DFT results

cubic Ru2NbGe [No. 225] (at the lattice parameters of HfRu2Ge) was studied in TM, where its density of states within about 0.2 eV of the Fermi level equals 1.498 states/eV per atom and its mean Fermi velocity equals 1.781 10⁵ m/s.

Within r2SCAN+SOC, rhombohedral GaSi2Ge [No. 160] is found to have a density of states within about 0.2 eV of the Fermi level of 0.359 states/eV per atom and a mean Fermi velocity of 10.86 10⁵ m/s.

Hf2TiCN2 [I4/mmm] (on the lattice of Hf2ZrCN2) was studied in SCAN, where its density of states within about 0.2 eV of the Fermi level equals 0.284 states/eV per atom.

tetragonal AlInTi2C [No. 123] was studied in PBEsol, where its density of states within about 0.2 eV of the Fermi level equals 0.724 states/eV per atom, its shear modulus (Hill average) equals 79.56 GPa, its Young's modulus (Hill average) equals 202.1 GPa, its elastic constant C11 equals 280.6 GPa, its elastic constant C12 equals 93.87 GPa and its elastic constant C13 equals 79.31 GPa.

Within PBEsol, rhombohedral AlAuF6 [No. 148] (at the lattice parameters of CuAlF6) (remark: doubtful: a missing or small moment may come from starting with too little spin, or none) is found to have a density of states within about 0.2 eV of the Fermi level of 1.334 states/eV per atom.

Within LDA (VWN), orthorhombic Zr4CN [No. 65] is found to have a density of states within about 0.2 eV of the Fermi level of 0.658 states/eV per atom.

tetragonal Ga2Co2LaB [No. 123] was studied in OFR2, where its density of states within about 0.2 eV of the Fermi level equals 0.464 states/eV per atom, its spin polarisation near the Fermi level equals 39.42 % and its largest spin moment on one atom equals 0.757 μB.

Within LDA, tetragonal Cr3Sr2As2O2 [No. 119] (-3% isotropic strain within the (001) plane) is found to have a density of states within about 0.2 eV of the Fermi level of 0.609 states/eV per atom, a spin polarisation near the Fermi level of 42.11 % and a largest spin moment on one atom of 3.065 μB. In experiments on unstrained Cr3Sr2As2O2 (I4/mmm), the ordered moment is 3.1 μB (for Cr, 4 K, neutron powder diffraction).

cubic PdV2 [No. 227] was studied in HSE12+SOC, where its density of states within about 0.2 eV of the Fermi level equals 0.589 states/eV per atom.

cubic IrRuZrSc [No. 216] was studied in r2SCAN+rVV10, where its density of states within about 0.2 eV of the Fermi level equals 0.227 states/eV per atom.

hexagonal magnesium stannide [No. 194] (at the lattice parameters of Mg2Ga) was studied in PBEsol (remark: doubtful), where its density of states within about 0.2 eV of the Fermi level equals 0.369 states/eV per atom.

orthorhombic CuZn2Pt [No. 65] was studied in MS-PBEl, where its density of states within about 0.2 eV of the Fermi level equals 0.280 states/eV per atom and its mean Fermi velocity equals 8.582 10⁵ m/s.

Within HSE06, Ta4Mo [C2/m] is found to have a density of states within about 0.2 eV of the Fermi level of 0.825 states/eV per atom.

tetragonal NiZnMg2 [No. 123] was studied in TPSS, where its density of states within about 0.2 eV of the Fermi level equals 0.396 states/eV per atom.

Within PBEsol, Y4SbP2Se [P2/m] is found to have a density of states within about 0.2 eV of the Fermi level of 0.246 states/eV per atom, a shear modulus (Hill average) of 53.40 GPa, a Young's modulus (Hill average) of 131.8 GPa, a Poisson's ratio (Hill average) of 0.235, a longitudinal speed of sound in a polycrystal of 5.352 km/s and a transverse speed of sound in a polycrystal of 3.151 km/s.

tetragonal Mo3TiNb4 [No. 123] was studied in AM05, where its density of states within about 0.2 eV of the Fermi level equals 1.001 states/eV per atom.

Within HSEsol, MoNi5 [Cmmm] is found to have a density of states within about 0.2 eV of the Fermi level of 0.440 states/eV per atom.

L12 Ir3Ta (at 2 GPa) was studied in HISS, where its density of states within about 0.2 eV of the Fermi level equals 0.188 states/eV per atom and its mean Fermi velocity equals 8.847 10⁵ m/s.

Within r2SCAN+D3(BJ), rhombohedral tantalum diselenide [No. 166] (+1% isotropic strain within the (0001) plane) is found to have a density of states within about 0.2 eV of the Fermi level of 0.566 states/eV per atom, a mean Fermi velocity of 4.809 10⁵ m/s, an energy relative to the unstrained cell of 2.299 meV/atom and a mean in-plane stress, positive in tension of 1.544 GPa.

Within OFR2, orthorhombic Al4Rh3Cu [No. 47] is found to have a density of states within about 0.2 eV of the Fermi level of 0.388 states/eV per atom.

Within TPSS, tetragonal Mn2La4Ca2ON [No. 139] is found to have a density of states within about 0.2 eV of the Fermi level of 1.043 states/eV per atom, a spin polarisation near the Fermi level of -21.87 % and a largest spin moment on one atom of 4.030 μB.

rhombohedral In3P2 [No. 166] was studied in MS-B86bl, where its density of states within about 0.2 eV of the Fermi level equals 0.234 states/eV per atom.

Within PBEsol, Pd2AuZn3 [P4/mmm] (+1.5% biaxial strain in the (001) plane) is found to have a density of states within about 0.2 eV of the Fermi level of 0.310 states/eV per atom, an energy relative to the unstrained cell of 1.360 meV/atom and a mean in-plane stress, positive in tension of 1.044 GPa.

orthorhombic AuScC2 [No. 38] (at the lattice parameters of ScNiC2) was studied in r²SCAN, where its density of states within about 0.2 eV of the Fermi level equals 0.224 states/eV per atom, its mean Fermi velocity equals 4.576 10⁵ m/s, its Drude plasma energy (mean over directions) equals 3.629 eV and its resistivity times mean free path, ρλ (mean over directions) equals 19.97 10⁻¹⁶ Ω m².